First-principles data

DFT (PBEsol) gives NaGaH4 in P42/nmc a density of 2.189 g cm⁻³, an a of 4.889 Å and a c of 6.141 Å.
PBE+D3(BJ) predicts that ZnSn$_2$CaO$_4$ in P4mm, No. 99 (remark: doubtful) has a hole effective mass m$_h$* harmonically averaged over directions of 1.047 m₀.
HSEsol gives a nanosheet of ScAsSe$_2$Te (on the lattice of ScSbSe2Te) (remark: doubtful) a calculated band gap of 0.6 eV.
MACE-MPA-0 (machine-learned potential) predicts that Ni$_2$Pt$_2$CoSi$_4$ in P3m1, No. 156 has a V/N of 14 Å3/atom.
EAM (force field) predicts that Co2PtNi in C2/m has a bulk modulus B of 194 GPa.
DFT (PBE) predicts that SnHfS$_4$ in P3m1, No. 156 (remark: doubtful: it includes the strain energy of another functional's geometry) has an E$_{form}$ of -1.0 eV atom⁻¹.
DFT (PBE) gives CaHfAg2Sn4 in P4/mmm (-1% uniaxial strain along [110]) a V/N of 23 Å3/atom.
DFT (PBEsol) predicts that Pb$_2$SSe in R$\bar{3}$m, No. 166 (+1.5% biaxial strain in the (0001) plane) has an a of 4.308 Å, a c of 20.45 Å, a density of 7.966 g cm⁻³, an average nearest-neighbor distance of 2.996 Å, a minimum distance from S to its nearest neighbors of 2.977 Å and a maximum distance from S to its first-shell neighbors of 2.977 Å.
vdW-DF2 predicts that rhombohedral AlBiO$_3$ (+2.4% uniaxial strain along [0001]) has an electron effective mass of 0.42 m₀.
DFT (PBE) predicts that NbMo in Pm-3m has a bulk modulus B of 218 GPa.
PBE+D3(BJ) predicts that beta-titanium(III) bromide (remark: doubtful) has a near-Fermi-level density of states (DOS, window half-width ≈ 0.2 eV) of 0.640 states/eV per atom and a spin polarization ratio near the Fermi energy of 65.48 %.
DFT (r2SCAN) predicts that NbLaBa$_2$O$_6$ in C2/m, No. 12 (-0.8% biaxial strain in the (010) plane) has a maximum distance from La to its first-shell neighbors of 2.385 Å and a strain perpendicular to the (010) plane of 0.715 %.
DFT (r2SCAN) gives SnRu$_2$PbO$_6$ in P4/mmm, No. 123 an E$_{form}$ of -1.0 eV atom⁻¹.
DFT (PBEsol) predicts that V$_5$Ta$_2$TiC$_4$ in P3m1, No. 156 (-1.5% biaxial strain in the (0001) plane) has a near-Fermi-level density of states (DOS, window half-width ≈ 0.4 eV) of 0.611 states/eV per atom, an energy relative to the unstrained structure of 8.730 meV/atom and a mean in-plane stress σ$_∥$ (positive = tensile) of -8.255 GPa.
DFT (PBEsol) predicts that CaF2-type nickel disilicide (-4.5% uniaxial strain along [001], other dimensions held) (remark: without LO-TO splitting) has a highest optical phonon frequency at Γ of 399 cm-1.
PBE+D3(BJ) predicts that SnTaSe$_4$ in P$\bar{3}$m1, No. 164 has a bulk modulus B of 41 GPa.
HSE06@PBE gives Sn$_3$Ge$_3$N$_8$ in Pm, No. 6 (+3% biaxial strain in the (001) plane) a calculated min. direct gap of 1.937 eV.
revPBE predicts that Cu$_2$NiO$_4$ in I4$_1$/a, No. 88 (remark: doubtful: it includes the strain energy of another functional's geometry) has an E$_{form}$ of -0.4 eV atom⁻¹.
MACE-MPA-0 (machine-learned potential) gives PbNiCoS$_4$ in Cm, No. 8 (remark: without LO-TO splitting) a highest optical phonon frequency at Γ of 383 cm-1.
DFT (PBEsol) gives Bi$_2$ZrMg in R$\bar{3}$m, No. 166 a V/N of 27 Å3/atom.
SCAN gives NbScSe$_2$Te$_2$ in P$\bar{6}$m2, No. 187 a near-Fermi-level density of states (DOS, window half-width ≈ 0.2 eV) of 0.960 states/eV per atom.
HSE06@PBE gives a nanosheet of W$_2$SSe$_3$ a calculated band gap of 2.2 eV.
DFT-LDA predicts that Ti3S4Te2 in P-3m1 has a calculated band gap of 0.0 eV.
DFT (PBE) gives SnTiPb$_2$O$_6$ in I4mm, No. 107 (at 1.5 GPa) a hole effective mass m$_h$* harmonically averaged over directions of 0.685 m₀.
DFT (PBEsol) predicts that YLaMgO$_4$ in I4mm, No. 107 (at 6 GPa) (remark: doubtful) has a hole effective mass m$_h$* harmonically averaged over directions of 1.670 m₀.
mBJ predicts that HgCd$_2$SeTe$_2$ in P3m1, No. 156 (+0.75% biaxial strain in the (0001) plane) has a calculated min. direct gap of 0.525 eV.
HSE06@PBE gives zinc-blende gallium monophosphide (+1.5% shear strain between [110] and [001]) a calculated band gap of 2.2 eV. In experiments on unstrained GaP (F-43m), the band gap is 2.2 eV.
DFT (PBE) predicts that PtBaGe in P2$_1$3, No. 198 has a density of 8.375 g cm⁻³, an average nearest-neighbor distance of 2.727 Å, an a of 6.849 Å and an average Ge-site bond length (3 nearest neighbors) of 2.465 Å. In the lab, it shows a = 6.747 Å (chiral cubic, single crystal, 300 K, x-ray diffraction).
optB88-vdW predicts that SnHf$_2$Ba$_3$O$_9$ in P4/mmm, No. 123 (at 4 GPa) has a calculated min. direct gap of 3.180 eV.
DFT (PBEsol) gives SnPb4SeTe4 in R3m a calculated min. direct gap of 0.389 eV.
DFT (PBE) predicts that InBTeF$_4$ in F$\bar{4}$3m, No. 216 (remark: doubtful) has a near-Fermi-level density of states (DOS, window half-width ≈ 0.2 eV) of 0.077 states/eV per atom.
PET-MAD-S 1.6 (machine-learned potential) gives Co2PAs in Pmc21 (-3.6% biaxial strain in the (001) plane, other dimensions held) an energy relative to the unstrained structure of 40.21 meV/atom and a mean in-plane stress σ$_∥$ (positive = tensile) of -16.31 GPa.